{"formula": "V₁₁Cr", "sg": "Cmmm", "xc": "SevenNet-l3i5 (machine-learned potential)", "formation energy [eV per atom]": -0.03}
{"formula": "Mn₂CoAl", "sg": "F-43m", "case": "point defect Ru_Co, 1 in 8", "xc": "TM", "remark": "doubtful: the moment doesn't fit the electron count, so bands are partly filled on this k-mesh", "net spin moment of the cell [μB]": 59.47, "largest spin moment on one atom [μB]": 3.341}
{"formula": "CrSbSe(0 0 1) slab", "sg": "P2₁3", "case": "12.6 Å film", "xc": "r²SCAN", "electron affinity [eV]": 4.76}
{"formula": "Zr₃Rh₂AuAl₃(10-10) slab", "sg": "P-62m", "case": "6.3 Å film", "xc": "MS-B86bl", "density of states within about 0.2 eV of the Fermi level [states/eV per atom]": 0.812}
{"formula": "YScSb2", "sg": "R-3m", "case": "Ge substituting for Sb, 1 in 14", "xc": "PBEsol", "density of states within about 0.4 eV of the Fermi level [states/eV per atom]": 0.235}
{"formula": "Rh2Ni3", "sg": "Immm", "case": "(001) surface, 12.8 Å film", "xc": "r2SCAN+rVV10", "magnetic moment [μB per atom]": 0.95}
{"formula": "Ti₃NbNi₄", "sg": "I4mm", "xc": "r²SCAN", "density [g/cm³]": 7.198, "mean distance to the nearest neighbour [Å]": 2.514, "lattice constant a [Å]": 4.355, "lattice constant c [Å]": 11.47, "mean distance from Ti to its 14 nearest neighbours [Å]": 2.820, "mean distance from Nb to its 14 nearest neighbours [Å]": 2.824}
{"formula": "Ru₅Co₄Ni", "sg": "P4/m", "xc": "PBEsol+DMFT", "largest lasting moment of a d shell in the paramagnet [μB]": 0.460, "largest instantaneous moment of a d shell [μB]": 1.572, "mass enhancement of the quasiparticles": 1.585}
{"formula": "Pt₈ZnCd₅Al₂", "sg": "Amm2", "xc": "r²SCAN", "volume [Å³ per atom]": 16.0}
{"formula": "VTe₅", "sg": "Cmcm", "xc": "HSE06+D3(BJ)", "density of states within about 0.4 eV of the Fermi level [states/eV per atom]": 0.183, "largest spin moment on one atom [μB]": 1.826}
{"formula": "TiGaF₅", "sg": "C2/c", "case": "point defect Sc_Ti, 1 in 4", "xc": "HLE17", "net spin moment of the cell [μB]": 1, "largest spin moment on one atom [μB]": 0.506}
{"formula": "In₄GeS₃", "sg": "I4/mmm", "xc": "r²SCAN", "lattice constant a [Å]": 5.620, "lattice constant c [Å]": 11.21}
{"formula": "ZrMnZn₃Cu", "sg": "R3m", "xc": "r²SCAN", "orbital moment of the most magnetic element [μB]": 0.006, "energy of mixing from ZrMnZn4 and ZrMnCu4 in the F-43m structure [meV/atom]": -27.34, "Poisson's ratio (Hill average)": 0.284, "longitudinal speed of sound in a polycrystal [km/s]": 4.976, "transverse speed of sound in a polycrystal [km/s]": 2.732, "elastic Debye temperature [K]": 370.0}
{"formula": "Pt₂Zn₄AlSi(11-20) slab", "sg": "P-6m2", "case": "8.4 Å film", "xc": "r²SCAN", "work function [eV]": 4.68}
{"formula": "VCl₃ (vanadium(III) chloride)", "sg": "P-31m", "case": "2D sheet, 2 layers", "xc": "r2SCAN+D3(BJ)", "magnetic moment [μB per atom]": 0.50}
{"formula": "Ca₂Cu₂AsSb(11-20) slab", "sg": "P-6m2", "case": "8.6 Å film", "xc": "r2SCAN+rVV10", "electron affinity [eV]": 3.25}
{"formula": "ScIrGa₂", "sg": "Cmcm", "xc": "PBEsol", "elastic Debye temperature [K]": 253.4}
{"formula": "IrPd₂Te₆(10-10) slab", "sg": "P-31m", "case": "18.5 Å film", "xc": "r²SCAN", "surface energy [J/m²]": 0.63}
{"formula": "GePbC(11-20) slab", "sg": "P-3m1", "case": "3.9 Å film", "xc": "LDA", "remark": "doubtful: it includes the strain energy of another functional's geometry", "surface energy [J/m²]": 0.92}
{"formula": "WCr5", "sg": "C2/m", "case": "(100) surface, 8.6 Å film", "xc": "r²SCAN", "surface energy [J/m²]": 3.72}
{"formula": "Cd4ZnSeTe4", "sg": "I-4m2", "xc": "PET-MAD-S 1.6+D3(BJ) (machine-learned potential)", "lowest optical phonon at the zone centre (negative if imaginary) [cm⁻¹]": 29.22}
{"formula": "Hf2ZrC3", "sg": "P-1", "case": "W substituting for Zr, 1 in 4", "xc": "PBEsol", "density of states within about 0.4 eV of the Fermi level [states/eV per atom]": 0.199}
{"formula": "Ca2NiWO6", "sg": "P21/c", "case": "(010) surface, 8.3 Å film", "xc": "HSE06", "surface energy [J/m²]": 1.35}
{"formula": "YTaN₂O(0 1 0) slab", "sg": "Pmc2₁", "case": "18.4 Å film", "xc": "HISS+SOC", "calculated smallest direct gap [eV]": 3.922, "measured": "bulk YTaN2O (alloy, Pnma): band gap = 2.1 eV (diffuse reflectance)"}
{"formula": "VSnO₄", "sg": "Cmmm", "xc": "r²SCAN", "elastic Debye temperature [K]": 665.0}
{"formula": "P₂S₃ (diphosphorus trisulfide)", "sg": "Pmn2₁", "xc": "HSE06+D3", "calculated smallest direct gap [eV]": 3.475}
{"formula": "MnCr₂O₈", "case": "point defect Mn_Cr⁰ in a sheet, 33-atom cell", "xc": "HSE12", "electron affinity [eV]": 7.35}
{"formula": "ordered WSe₀.₅Te₁.₅", "sg": "P-3m1", "case": "point defect As_Se, 1 in 8", "xc": "LDA", "remark": "doubtful: it includes the strain energy of another functional's geometry", "substitution energy [eV]": 1.38}
{"formula": "IrCo₃Ni₂(11-20) slab", "sg": "P3m1", "case": "5.1 Å film", "xc": "HISS", "remark": "doubtful: the run may have ended in a false, metastable or unconverged electronic or spin state", "largest spin moment on one atom [μB]": 2.225}
{"formula": "CsTiSeS₂(1 0 0) slab", "sg": "P-1", "case": "10.8 Å film", "xc": "PBEsol", "surface energy [J/m²]": 0.32}
{"formula": "InGa3", "sg": "I4/mmm", "case": "(100) surface, 4.1 Å film", "xc": "HISS", "remark": "doubtful: it includes the strain energy of another functional's geometry", "surface energy [J/m²]": 0.61}
{"formula": "KTlO₂(11-20) slab", "sg": "R-3m", "case": "6.9 Å film", "xc": "LAK", "ionization energy [eV]": 4.85}